[r²SCAN] Ta8Hg2Zn2C7 in P-3m1: volume = 13 Å³/atom
[r2SCAN+rVV10] Sc4PbBi3 in Pm-3m: shear modulus = 30 GPa, Young's modulus = 77 GPa
[r2SCAN+rVV10] (COS)(CO2)5 in Pc: formation energy = -1.2 eV/atom
[r²SCAN] Hf2Ru4SnGe in P4/mmm: calculated band gap = 0.0 eV
[r2SCAN, for its lowest face] VW5Sn in I4/mmm: surface energy = 0.76 J/m², work function = 4.58 eV
[HSE] KSi2As2 in Immm: calculated least direct gap = 1.50 eV
[r²SCAN] Fe4CoGeAs3 in Cm: formation energy = 0.0 eV/atom
[r²SCAN] MgCdBe2Te4 in I-4: density = 4.94 g/cm³, cohesive energy = 3.04 eV/atom
[HSE06+D3] copper difluoride (CuF2) in Fmm2: volume = 12 Å³/atom [experiment: CuF2 (P21/c): volume = 11.45 Å³/atom (diffraction)]
[GGA-PBEsol] V3W13SnAs in I4mm: volume = 16 Å³/atom
[r²SCAN] PtAg2 in Immm: volume = 16 Å³/atom
[r²SCAN] Ti3Co4Ga in R-3m: volume = 13 Å³/atom
[r2SCAN+rVV10] GaAsO4 in P21/c: calculated band gap = 2.0 eV
[r²SCAN] Ac3O4 in P-3m1 (remark: the magnetic order is undecided): largest atomic moment = 0.28 μB, magnetisation = 0.00 T, size of the spin polarisation at Fermi level = 0.00 %, lead of parallel spins over the best other order = -2 meV per magnetic atom
[r²SCAN] Sr3Ge2O7 in I4/mmm: formation energy = -2.6 eV/atom
[r²SCAN] Pd3Ag in P6_3/mmc: formation energy = 0.0 eV/atom